{"formula": "Pb2CdSSe2", "sg": "P-3m1", "xc": "TPSSh", "theoretical min. direct gap [eV]": 1.041}
{"formula": "TiNbMoZn", "sg": "P4mm", "xc": "N12", "Debye temperature (elastic) [K]": 304.4}
{"formula": "Y2LuAlO6", "sg": "R-3", "case": "-2% biaxial strain in the (10-10) plane", "xc": "DFT-PBEsol", "lowest Γ-point phonon frequency excluding acoustic modes (imaginary reported as negative) [1/cm]": 138.2, "average high-frequency dielectric constant": 4.385, "n∞ (orientational average)": 2.094}
{"formula": "Ba2HfTaO6", "sg": "P4/mmm", "xc": "MACE-MPA-0 (machine-learned potential)", "remark": "without LO-TO splitting", "highest phonon wavenumber at q = 0 (without LO–TO splitting) [1/cm]": 583}
{"formula": "HfNi6Al", "sg": "P4/mmm", "xc": "DFT-r2SCAN", "theoretical band gap [eV]": 0.00}
{"formula": "GaAl3N2P2", "sg": "P3m1", "case": "+3% biaxial strain in the (0001) plane", "xc": "DFT-r2SCAN", "cell parameter a [angstrom]": 3.608, "c [angstrom]": 11.33, "volumetric mass density [g cm⁻³]": 3.129, "mean NN distance [angstrom]": 2.075, "shortest bond length from Ga to its first coordination sphere [angstrom]": 1.920, "longest Ga bond length in the first coordination shell [angstrom]": 2.138}
{"formula": "Rb2CaCdAs2", "sg": "P-4m2", "xc": "DFT-r2SCAN", "E_form [eV per atom]": -0.84}
{"formula": "Nb4Pt", "sg": "I4/m", "xc": "DFT-r2SCAN", "density of states within about 0.4 eV of the Fermi energy [states/eV per atom]": 0.823, "maximum phonon frequency at Γ (simulation cell) [1/cm]": 254.2}
{"formula": "Mn2CoB2", "sg": "Cmmm", "xc": "MGGAC", "density of states within about 0.2 eV of the Fermi energy [states/eV per atom]": 0.364, "spin polarisation of the electronic states near the Fermi level [%]": 40.95, "maximum spin magnetic moment on a single atom [μ_B]": 3.004}
{"formula": "BeHg2ZnTe4", "sg": "R3m", "xc": "B3PW91", "theoretical min. direct gap [eV]": 1.098}
{"formula": "SrZn3", "sg": "R-3m", "xc": "DFT-r2SCAN", "E_form [eV per atom]": -0.24}
{"formula": "TiVN", "sg": "P4/mmm", "case": "on the lattice of TiTaN", "xc": "PBEsol+SOC", "theoretical band gap [eV]": 0.00}
{"formula": "ordered Ta0.5Nb0.5Au", "sg": "P4/mmm", "case": "on the lattice of TaNbPd2", "xc": "DFT-HSE06", "remark": "doubtful", "average Fermi velocity [10⁵ m/s]": 5.295}
{"formula": "Mn4Fe2AlPb", "sg": "I4/mmm", "xc": "PBEsol+SOC", "magnetization M [Bohr magnetons per atom]": 1.56}
{"formula": "BeGeN2", "sg": "I-42d", "xc": "PET-OMAD-S (machine-learned potential)", "remark": "without LO-TO splitting", "highest phonon wavenumber at q = 0 (without LO–TO splitting) [1/cm]": 760}
{"formula": "S", "sg": "Cmcm", "xc": "r2SCAN+D3(BJ)", "remark": "without LO-TO splitting", "highest phonon wavenumber at q = 0 (without LO–TO splitting) [1/cm]": 746, "measured": "S (Fddd): highest zone-centre phonon = 477 cm⁻¹ (the highest of the modes with A_g symmetry, below 20 K, by vibrational spectroscopy)"}